DFT results

## AlCoNi (#107)
PBEsol results
remark: doubtful
cell parameter along the c axis: 8.777 Å

## CuZnCr4O8 (#119), (100) in-plane biaxial strain of +1.2%
PBEsol results
cell parameter along the c axis: 8.122 Å
ρ_calc: 5.451 g/cm^3
average nearest-neighbor distance: 1.959 Å
smallest first-neighbour distance of zinc: 1.960 Å
distance from Zn to its farthest first-shell neighbor: 1.968 Å

## KLaNb2O6 (P4/mmm), -0.5% biaxial strain in the (100) plane
PBE results
cell parameter along the c axis: 8.002 Å
ρ_calc: 5.771 g/cm^3
average nearest-neighbor distance: 2.175 Å
smallest first-neighbour distance of oxygen: 1.991 Å
distance from O to its farthest first-shell neighbor: 2.048 Å
out-of-plane strain ε⊥ for the (100) orientation: 0.301 %

## Sr2TiTaO6 (#123), uniaxial [100] strain of -1.5%
PBE results
cell parameter along the c axis: 8.062 Å
ρ_calc: 6.479 g/cm^3
average nearest-neighbor distance: 2.136 Å
smallest first-neighbour distance of strontium: 2.709 Å
distance from Sr to its farthest first-shell neighbor: 2.965 Å
mean transverse strain ε_trans: 0.324 %

## SrCuNiAs2 (#119), uniaxial [100] strain of -3%
PBEsol results
cell parameter along the c axis: 10.73 Å
ρ_calc: 6.791 g/cm^3
average nearest-neighbor distance: 2.538 Å
smallest first-neighbour distance of arsenic: 2.370 Å
distance from As to its farthest first-shell neighbor: 2.397 Å
mean transverse strain ε_trans: 1.632 %

## WNb3 (P4/mmm), +1.6% biaxial strain in the (100) plane
PBEsol results
cell parameter along the c axis: 3.289 Å
ρ_calc: 11.22 g/cm^3
average nearest-neighbor distance: 2.777 Å
smallest first-neighbour distance of tungsten: 2.777 Å
distance from W to its farthest first-shell neighbor: 2.847 Å
out-of-plane strain ε⊥ for the (100) orientation: -2.150 %

## BaSnGe3O9 (P-6c2), +3.6% biaxial strain in the (10-10) plane
PBEsol results
cell parameter along the c axis: 10.70 Å
ρ_calc: 4.614 g/cm^3
average nearest-neighbor distance: 1.856 Å
smallest first-neighbour distance of barium: 2.779 Å
distance from Ba to its farthest first-shell neighbor: 2.885 Å
out-of-plane strain ε⊥ for the (10-10) orientation: -3.382 %
measured: unstrained BaSnGe3O9 (P-6c2): a = 6.894, c = 10.233 Å (diffraction)

## gamma-Nb4N3 (#139), (100) in-plane biaxial strain of +1%
PBEsol results
cell parameter along the c axis: 8.671 Å
ρ_calc: 8.270 g/cm^3
average nearest-neighbor distance: 2.170 Å
smallest first-neighbour distance of niobium: 2.167 Å
distance from Nb to its farthest first-shell neighbor: 2.203 Å
out-of-plane strain ε⊥ for the (100) orientation: -0.343 %
measured: unstrained Nb4N3 (γ, I4/mmm): a = 4.386, c = 8.683 Å; unstrained NbN0.75 (alloy, γ, I4/mmm): density = 8.32 g/cm³ (pycnometric)